Simulation summary

Measurements on AlN (P63mc) find a volume of 10.43 Å³/atom (diffraction). We ran vdW-DF-C09 on wurtzite AlN (P63mc) and found that its volume is 10.6 Å³ per atom.
We ran GGA-PBE on BaMg2Pb2 (P4/nmm) (under biaxial strain of +1.5% in the (001) plane) and found that its computed band gap is 0.00 eV.
As measured, unstrained BaAlBO3F2 (P-62c) has an optical gap of 7.52 eV (UV absorption edge). We ran GGA-PBEsol on BaAlBO3F2 (P-62c) (-1.5% [0001] uniaxial strain) and found that its computed smallest direct gap is 6.468 eV.
When Mo2SSeTe2 (P3m1) (+1% biaxial strain in the (0001) plane) is calculated with rev-vdW-DF2, the energy relative to the unstrained cell is 2.659 meV/atom and the mean in-plane stress, positive in tension is 1.908 GPa.
We ran r²SCAN on Ca2LaNbO6 (Fm-3m) and found that its computed smallest direct gap is 3.527 eV.
When Ga2AlSb3 (Imm2) is calculated with vdW-DF-cx (remark: without LO-TO splitting), the highest zone-center phonon is 314 cm⁻¹.
We ran r²SCAN on TaWS4 (Cm) (+3.6% [100] uniaxial strain) (remark: doubtful: the average over energy may be far from the value at the Fermi level itself, and can even change the other way) and found that its density of states within about 0.4 eV of the Fermi level is 0.280 states/eV per atom.
We ran GGA-PBEsol on GaInO3 (C2/m) (pressure: 8 GPa) and found that its longest distance from In to its first shell of neighbours is 2.342 Å and its change in volume is -4.907 %.
When HfTiGe2 (Cmmm) ((100)-plane biaxial strain: +2.25%, cell clamped out of plane) is calculated with GGA-PBEsol (remark: doubtful), the energy relative to the unstrained cell is 13.01 meV/atom.
When Fe3NiP (Pm-3m) is calculated with PET-OMat-S (machine-learned potential), the lowest optical phonon at the zone centre (negative if imaginary) is -136.6 cm⁻¹.
We ran GGA-PBE on Zr4CoPt3Si4 (Pm) and found that its density is 9.621 g/cm³, its mean distance to the nearest neighbour is 2.544 Å, its lattice constant a is 6.606 Å, its lattice constant b is 3.893 Å, its lattice constant c is 7.526 Å and its β of the conventional cell is 90.45 °.
We ran r2SCAN+D3(BJ) on InGa3Se3S (P3m1) (pressure: 4.5 GPa) and found that its computed smallest direct gap is 1.150 eV.